compound  symmetry  case  theory  remark  result  lab value
rhombohedral Li₆UO₆ (hexalithium uranate)  #166  -  r2SCAN  -  lattice constant a 8.368 Å; lattice constant c 7.353 Å; density 4.197 g/cm³; mean distance to the nearest neighbour 1.950 Å; shortest distance from U to its first shell of neighbours 2.093 Å; longest distance from U to its first shell of neighbours 2.093 Å  a = 8.338, c = 7.352 Å (diffraction)
SnZrS₂Se₂  -  nanosheet  r2SCAN  -  lattice constant a 3.741 Å; lattice constant b 6.572 Å; mean distance to the nearest neighbour 2.602 Å; height between the outermost atoms 3.197 Å; shortest distance from S to its first shell of neighbours 2.536 Å; longest distance from S to its first shell of neighbours 2.692 Å  -
monoclinic HfZnLaAs₃  #11  under uniaxial strain of +1.2% in the [001] direction  r2SCAN  -  lattice constant a 8.016 Å; lattice constant b 3.966 Å; lattice constant c 9.037 Å; density 7.293 g/cm³; mean distance to the nearest neighbour 2.646 Å; shortest distance from La to its first shell of neighbours 3.014 Å  -
CH4N2Te  P21212  at 0.5 GPa  r²SCAN+D3(BJ)  doubtful  lattice constant a 4.351 Å  -
TiTa2NiAl8  Pmm2  -  r2SCAN  -  lattice constant a 3.916 Å; lattice constant b 3.918 Å; lattice constant c 11.86 Å; density 6.247 g/cm³; mean distance to the nearest neighbour 2.668 Å  -
monoclinic CdAg₂SiSSe₃  #8  -  PBEsol  -  lattice constant a 8.062 Å; lattice constant b 8.164 Å; lattice constant c 7.076 Å; density 5.392 g/cm³; mean distance to the nearest neighbour 2.341 Å; β of the conventional cell 124.2 °  -
monoclinic TaNb₂SiGe₅  #5  -  r2SCAN  -  lattice constant a 4.946 Å; lattice constant b 8.564 Å; lattice constant c 6.733 Å; density 8.827 g/cm³; mean distance to the nearest neighbour 2.632 Å; β of the conventional cell 90.08 °  -
trigonal AlGa₂N₃  #156  +1% (0001) biaxial strain  HSE06  -  lattice constant a 3.188 Å; lattice constant c 15.27 Å; density 5.149 g/cm³; mean distance to the nearest neighbour 1.924 Å; shortest distance from Al to its first shell of neighbours 1.893 Å; longest distance from Al to its first shell of neighbours 1.924 Å  -
HfNiSi3  P2/m  -0.8% biaxial strain in the (100) plane  r2SCAN  -  lattice constant a 3.895 Å; lattice constant b 3.737 Å; lattice constant c 10.17 Å; density 7.344 g/cm³; mean distance to the nearest neighbour 2.303 Å; shortest distance from Ni to its first shell of neighbours 2.135 Å  -
cubic Al₂Ir  #225  under uniaxial strain of -1% in the [111] direction  r2SCAN  -  lattice constant a 5.845 Å; density 8.191 g/cm³; mean distance to the nearest neighbour 2.521 Å; shortest distance from Al to its first shell of neighbours 2.521 Å; longest distance from Al to its first shell of neighbours 2.534 Å; mean transverse strain 0.344 %  -
hexagonal Pt₂Si₃  #194  -  r2SCAN  -  lattice constant a 3.910 Å; lattice constant c 12.02 Å; density 9.904 g/cm³; mean distance to the nearest neighbour 2.463 Å; shortest distance from Pt to its first shell of neighbours 2.420 Å; longest distance from Pt to its first shell of neighbours 2.715 Å  Pt2Si3 (P63/mmc): a = 3.841, c = 11.924 Å (film, X-ray diffraction)
triclinic C₁₀HgMn₂O₁₀  #2  at 4.5 gigapascals  r²SCAN+rVV10  -  lattice constant a 5.723 Å; lattice constant b 5.782 Å; lattice constant c 8.775 Å; density 3.425 g/cm³; mean distance to the nearest neighbour 1.262 Å; shortest distance from O to its first shell of neighbours 1.143 Å  C10HgMn2O10 (P-1): a = 6.325 Å (single crystal, single-crystal X-ray diffraction, on the paper's own axes)
hexagonal ordered Ga₀.₅Al₀.₅Se  #187  -2% (0001) biaxial strain  HSE06+D3  -  lattice constant a 3.674 Å; lattice constant c 16.73 Å; density 4.323 g/cm³; mean distance to the nearest neighbour 2.428 Å; shortest distance from Al to its first shell of neighbours 2.423 Å; longest distance from Al to its first shell of neighbours 2.573 Å  -
trigonal Hf₇TaN₄  #156  -1.6% (0001) biaxial strain  r2SCAN  -  lattice constant a 3.150 Å; lattice constant c 20.69 Å; density 13.88 g/cm³; mean distance to the nearest neighbour 2.233 Å; shortest distance from N to its first shell of neighbours 2.195 Å; longest distance from N to its first shell of neighbours 2.258 Å  -
HfZr2PdNi3Sb4  Pm  -0.8% biaxial strain in the (001) plane  r2SCAN  -  lattice constant a 6.744 Å; lattice constant b 4.161 Å; lattice constant c 7.521 Å; density 8.904 g/cm³; mean distance to the nearest neighbour 2.591 Å; shortest distance from Hf to its first shell of neighbours 2.733 Å  -
trigonal TeP₂O₆F₂  #147  -  HSE06+D3  -  lattice constant a 5.212 Å; lattice constant c 6.812 Å; density 3.352 g/cm³; mean distance to the nearest neighbour 1.574 Å; shortest distance from O to its first shell of neighbours 1.512 Å; longest distance from O to its first shell of neighbours 1.512 Å  -
triclinic C₁₇H₁₀N₅O₈S₄  #2  -  rVV10  -  lattice constant a 9.313 Å; lattice constant b 10.95 Å; lattice constant c 11.77 Å; density 1.764 g/cm³; mean distance to the nearest neighbour 1.240 Å  a = 9.543, b = 11.055, c = 11.867 Å (200.2 K, X-ray diffraction, on the paper's own axes)
L12 Ru₃Nb  -  -  PBEsol  -  lattice constant a 3.851 Å; density 11.52 g/cm³; mean distance to the nearest neighbour 2.723 Å  -
monoclinic SnPb₇S₆Se₂  #12  -1.5% (100) biaxial strain  HSE06  -  lattice constant a 14.27 Å; lattice constant b 4.176 Å; lattice constant c 14.48 Å; density 7.498 g/cm³; mean distance to the nearest neighbour 2.953 Å; shortest distance from Se to its first shell of neighbours 3.027 Å  -
BeCu2GeS4  I-4  -1% biaxial strain in the (001) plane  HSE06  -  lattice constant a 5.194 Å; lattice constant c 10.17 Å; density 4.080 g/cm³; mean distance to the nearest neighbour 2.171 Å; shortest distance from Be to its first shell of neighbours 2.107 Å; longest distance from Be to its first shell of neighbours 2.107 Å  -
rhombohedral WNb₄Se₁₀  #160  -  r²SCAN+rVV10  -  lattice constant a 3.431 Å; lattice constant c 96.35 Å; density 6.821 g/cm³; mean distance to the nearest neighbour 2.586 Å  -
rhombohedral Sb₄Se₃  #166  -1.5% (0001) biaxial strain  rev-vdW-DF2  -  lattice constant a 4.104 Å; lattice constant c 40.23 Å; density 6.146 g/cm³; mean distance to the nearest neighbour 2.873 Å; shortest distance from Sb to its first shell of neighbours 2.833 Å; longest distance from Sb to its first shell of neighbours 3.004 Å  -
monoclinic Nb₅TaC₃Se₆  #8  -  r²SCAN+D3(BJ)  -  lattice constant a 5.753 Å; lattice constant b 9.966 Å; lattice constant c 9.255 Å; density 7.392 g/cm³; mean distance to the nearest neighbour 2.383 Å; β of the conventional cell 102.0 °  -
monoclinic ordered Mg₃Pd₄Sb₀.₅As₀.₅  #10  -  r2SCAN  -  lattice constant a 7.768 Å; lattice constant b 4.489 Å; lattice constant c 7.788 Å; density 7.753 g/cm³; mean distance to the nearest neighbour 2.712 Å; β of the conventional cell 109.7 °  -